Compound & Symmetry & Case & Functional & Remark & Calculated E$_{gap}$ [eV] & measured \\
\hline
(110)-oriented orthorhombic Fr$_{2}$Te$_{3}$ surface & No. 36 & t$_{film}$ = 13.9 Å & HSE12 & - & 1.84 & - \\
Hf2As & P-62m & (10-10) surface, 12.5 Å film & TASK & - & 0.00 & - \\
monoclinic AuPd$_{3}$V$_{4}$Ti$_{8}$ & No. 8 & - & DFT-r2SCAN & - & 0.00 & - \\
NaCa2NSe & P4/mmm & - & DFT-PBEsol & doubtful: it relaxed to a cell whose proportions differ from the given one's by over 8% & 0.36 & - \\
CrCo5Ga4 & P4/mmm & (110) surface, 4.0 Å film & DFT-HSE06 & - & 0.00 & - \\
(010)-oriented monoclinic HgPbBaO$_{2}$Br$_{2}$ surface & No. 8 & t$_{film}$ = 4.1 Å & DFT-HSE06 & - & 4.30 & - \\
La3Ni2N3P2 & I4/mmm & (100) surface, 3.8 Å film & DFT-HSE06 & - & 0.00 & - \\
monoclinic YKSiSe$_{4}$ & No. 4 & - & r²SCAN50 & - & 5.78 & - \\
LaBiO2Te & I4mm & - & DFT-HSE06 & - & 1.42 & - \\
AgZnGaSe3 & Cm & (010) surface, 4.0 Å film & DFT-HSE06 & - & 2.87 & - \\
HgBr2 & P-3m1 & sheet, 1 layer & LDA (VWN) & - & 1.96 & bulk HgBr2 (Cmc21): band gap 3.6 eV \\
(111)-oriented cubic Rh$_{3}$Pu surface & No. 221 & t$_{film}$ = 6.8 Å & HISS & - & 0.00 & bulk Rh3Pu (AuCu3 type, Pm-3m): band gap 0 eV (metallic, no gap) \\
orthorhombic Rb$_{2}$GeClI$_{3}$ & No. 71 & - & GW (G0W0@r²SCAN) & - & 1.85 & - \\
Cu2HgIn2S5 & Cm & - & DFT-HSE06 & - & 0.76 & - \\
(001)-oriented orthorhombic NiCoFe surface & No. 62 & t$_{film}$ = 3.7 Å & HISS & - & 0.00 & - \\
(110)-oriented tetragonal Zn$_{3}$Cu$_{2}$Ta surface & No. 123 & t$_{film}$ = 4.0 Å & DFT-r2SCAN & - & 0.00 & - \\
Ni3P & Cmcm & (001) surface, 9.9 Å film & DFT (LDA) & - & 0.00 & bulk Ni3P (I-4): band gap 0 eV (a metal, no gap) \\
tetragonal MoSc$_{2}$O$_{6}$ & No. 136 & - & DFT-PBEsol & - & 1.85 & - \\
tetragonal WUN$_{4}$ & No. 123 & - & HISS & - & 0.00 & - \\
(110)-oriented tetragonal Al$_{5}$Co$_{4}$Ir surface & No. 123 & t$_{film}$ = 8.1 Å & DFT-HSE06 & - & 0.00 & - \\
LaZnAsN & P63mc & - & DFT-HSE06 & - & 0.00 & - \\
orthorhombic CuPt$_{2}$Co$_{2}$ & No. 44 & - & BLYP & - & 0.00 & - \\
monoclinic ReTa$_{2}$S$_{5}$Se & No. 8 & freestanding sheet, N = 2 layers & HSE06+D3(BJ) & - & 0.00 & - \\
rhombohedral Cr$_{7}$Mo$_{6}$ & No. 166 & - & HISS & - & 0.00 & - \\
monoclinic ordered MoS$_{1.5}$Te$_{0.5}$ & No. 12 & - & HSE12s & - & 1.05 & - \\
(010)-oriented orthorhombic Au$_{2}$Rb$_{2}$SeTe surface & No. 38 & t$_{film}$ = 14.0 Å & DFT-PBEsol & doubtful: the cells may differ in a second way, such as a distortion that only some of them made, so their differences needn't come from the stated change & 1.78 & - \\
NiNb2S6 & C2/m & sheet, 2 layers & DFT-HSE06 & - & 0.00 & - \\
hexagonal niobium(IV) sulfide (NbS$_{2}$) & No. 187 & - & HSEsol & - & 0.00 & NbS2 (P63/mmc): band gap 0 eV (a metal, no gap) \\
(010)-oriented orthorhombic CuSr$_{2}$ surface & No. 62 & t$_{film}$ = 6.4 Å & r²SCAN+SOC & - & 0.00 & - \\
vacancy-ordered double perovskite rubidium hexabromopalladate(IV) & - & (110) facet, t$_{film}$ = 10.9 Å & r²SCAN+D3(BJ)-ATM & - & 0.73 & - \\
Sb3AsP12 & R3m & - & HSE06+D3(BJ) & - & 0.00 & - \\
(101)-oriented tetragonal Mo$_{4}$Sc$_{3}$ surface & No. 139 & t$_{film}$ = 9.4 Å & DFT-r2SCAN & - & 0.00 & - \\